Q: What does DFT-LDA give for Li₂BaSnTe₄ (space group No. 121)?
A: The shear modulus is 14 GPa and the elastic modulus is 37 GPa.

Q: What does r²SCAN give for Mg₂OTe (space group No. 59)?
A: The lattice thermal conductivity along the most conductive direction at 300 K (BTE, r2SCAN) is 5.89 W m⁻¹ K⁻¹.

Q: What does HSE give for Cu₃Mg(OH)₆Cl₂ (space group No. 166) (temperature: 300)?
A: The HSE06-BTE ratio of four-phonon to total scattering for heat-conducting modes at T = 300 K is 16.2 %, the mean free path above which phonons carry half of the heat at 300 K (Boltzmann transport, HSE06) is 32.7 nm and the HSE06 isotope effect P = κ_pure/κ_nat − 1 on the lattice thermal conductivity at 300 K is 1.7 %.

Task: estimate the r²SCAN+rVV10 result for K2MnS2 (space group Ibam).
Answer: largest local moment 4.03 μ_B, μ_0M_s 0.00 T and energy by which FM order is favored over the best competing order -215 meV per magnetic atom
Experimentally, K2MnS2 (Ibam) has an ordered moment of 2.279 μB (orthorhombic K2MnS2 type, single crystal, for Mn, 4 K, single-crystal neutron diffraction).

Q: What does r²SCAN give for a (312̄)-oriented Co₃Pd₈ surface (space group No. 12)?
A: The surface energy σ is 1.52 J m-2.

Task: estimate the r²SCAN result for ZrNbNi₆ (space group No. 187).
Answer: r2SCAN electron-phonon resistivity at 300 K in the lowest-resistivity direction, including any SOC correction 26.03 μΩ·cm

Task: estimate the Meep, on r²SCAN+rVV10 result for La₄GeSbTe₂ (space group No. 10).
Answer: WGP ER (λ = 193 nm) 19.8 dB and TM transmittance of the wire-grid polarizer at 193 nm 30 %

Q: What does r²SCAN give for HfPd₂ (space group No. 139)?
A: The shear modulus is 43 GPa and the elastic modulus is 120 GPa.

Task: estimate the r²SCAN result for LiY₂Ti₂O₅S₂ (space group No. 71).
Answer: magnetic-moment-induced volume change ΔV/V 0.20 % and magnetic deformation ΣM 0.06 %

Task: estimate the r²SCAN result for cubic antiperovskite Na₃OI.
Answer: κ_lat along the a axis at 300 K from the phonon Boltzmann equation in r2SCAN 2.33 W m⁻¹ K⁻¹, BTE-calculated b-direction phonon thermal conductivity κph at 300 K in r2SCAN 2.33 W m⁻¹ K⁻¹, κL along c at 300 K (r2SCAN-BTE) 2.33 W m⁻¹ K⁻¹, cutoff MFP giving half of the total lattice thermal conductivity at 300 K by the BTE with the r2SCAN meta-GGA 9.0 nm, isotopically pure average lattice thermal conductivity at 300 K (r2SCAN, BTE) 2.33 W m⁻¹ K⁻¹ and τ_4ph⁻¹/τ_tot⁻¹ for heat-carrying modes (r2SCAN-BTE, T = 300 K) 16.2 %

Q: What does r²SCAN give for LiGaS₂ (space group No. 33)?
A: The V/N is 20.1 Å³ per atom.
As measured, it has a volume of 20.01 Å³/atom (diffraction).

Q: What does r²SCAN give for LiMgIn (space group No. 63) (spin-orbit: if heavy)?
A: The r2SCAN square-wire resistivity ρ (w = 8 nm, T = 300 K, any SOC correction included) is 24.2 μΩ·cm.

Task: estimate the r²SCAN+rVV10 result for Sc₆Bi₅Te (space group No. 12).
Answer: net spin moment 0.00 μB/atom

Task: estimate the ensemble Monte Carlo (on r²SCAN's valleys corrected by HSE06) result for tetragonal AgInS₂.
Answer: peak drift velocity vp of electrons 2.04 10⁷ cm/s, electric field to reach 90% of the maximum electron drift velocity 30 kV/cm, Monte Carlo electron mobility along the field 860 cm² V⁻¹ s⁻¹ and average electron velocity over the first 50 nm at 100 kV/cm 3.04 10⁷ cm/s

Q: What does r²SCAN give for MnCoP₂ (space group No. 26)?
A: The compression modulus is 164 GPa.

Q: What does HSE give for AgGaGeS4 (space group P1)?
A: The calculated energy band gap is 2.65 eV.
In experiments on AgGaGeS4 (Fdd2), the band gap is 2.8 eV.

Q: What does r²SCAN give for a (001)-oriented Ba₃Ag₃Cd₈ surface (space group No. 71)?
A: The vacuum work function is 2.70 eV.

Task: estimate the r²SCAN result for Ta₃B₄ (space group No. 71).
Answer: root mean square Fermi velocity 7.63 10⁵ m/s, a-axis plasma frequency 6.59 eV, intraband plasma frequency for b-axis polarisation 5.79 eV and plasma frequency ωp along c 5.51 eV

Task: estimate the GGA-PBEsol result for the (110) surface of CaNbO3 (space group Pnma).
Answer: surface energy σ 1.39 J m-2

Task: estimate the r²SCAN+rVV10 result for Sn₄SiSe₆ (space group No. 9).
Answer: ΔHf -0.37 eV/atom

Task: estimate the Boltzmann equation in r²SCAN result for ordered Mg₀.₂Cd₀.₈S (space group No. 82).
Answer: fraction of the phonon thermal conductivity carried by interband tunneling at 300 K (r2SCAN BTE) 1.23 %, ratio of κL in the most conductive direction to that in the least conductive at 300 K (Boltzmann transport, r²SCAN) 1.21, 300 K lattice thermal conductivity (LTC) in the lowest-κ direction from r2SCAN Boltzmann transport calculations 6.84 W m⁻¹ K⁻¹, mean relative phonon linewidth at 300 K (BTE, r2SCAN) 1.24 % and r²SCAN-calculated mean κph at 300 K 7.82 W m⁻¹ K⁻¹

Task: estimate the r²SCAN+rVV10 result for a (111̄)-oriented CuIn₅Te₈ surface (space group No. 5).
Answer: surface energy σ 0.49 J m-2

Q: What does r²SCAN give for ordered Cs₀.₅K₀.₅BH₄ (space group No. 166)?
A: The ΔHf is -0.46 eV/atom.

Task: estimate the r²SCAN, quasi-harmonic to first order result for Sm₃Mg₄Ga₄ (space group No. 71).
Answer: r²SCAN orientation-averaged coefficient of linear thermal expansion at 300 K 14.45 ×10⁻⁶ K⁻¹, linear thermal expansivity α averaged from 300 K to 1000 K using the r2SCAN meta-GGA 15.1 ×10⁻⁶ K⁻¹, average Grüneisen parameter at 300 K (r2SCAN) 1.47 and r2SCAN thermal pressure coefficient at 300 K 2.58 MPa/K

Task: estimate the r²SCAN, from the optical spectrum result for Pd4Zn (space group R-3m).
Answer: free-carrier plasma energy 5.78 eV

Q: What does r²SCAN give for Ni₃As₂ (space group No. 115)?
A: The ΔHf is -0.16 eV/atom.

Q: What does r²SCAN give for Sc₄In₂O (space group No. 139) (remark: only rough, in a semimetal)?
A: The ωp,mid/ωp,max (principal values) is 1.

Task: estimate the r²SCAN with independent particles and HSE06's gap, at long wavelengths result for 1T-HfS₂ (space group No. 164).
Answer: independent-particle birefringence Δn in the long-wavelength limit 0.363 and independent-particle refractive index in the long-wavelength limit 2.75
Experiment gives HfS2 (P-3m1) a refractive index of 2.49.

Q: What does r²SCAN+rVV10 give for MoSn₂ (space group No. 180)?
A: The V/N is 20.6 Å³ per atom.

Task: estimate the r²SCAN+rVV10 result for YScSe₃ (space group No. 63).
Answer: density 5.26 g cm⁻³, decomposition energy (negative if stable) 2 meV/atom and E_coh 5.41 eV/atom

Q: What does r²SCAN with the gap of HSE06, with independent particles give for corundum-type In₂O₃?
A: The maximum principal index of refraction at λ = 532 nm is 2.12.

Q: What does r²SCAN+rVV10 give for RbGeIO₆ (space group No. 149)?
A: The shear modulus is 33 GPa and the elastic modulus is 85 GPa.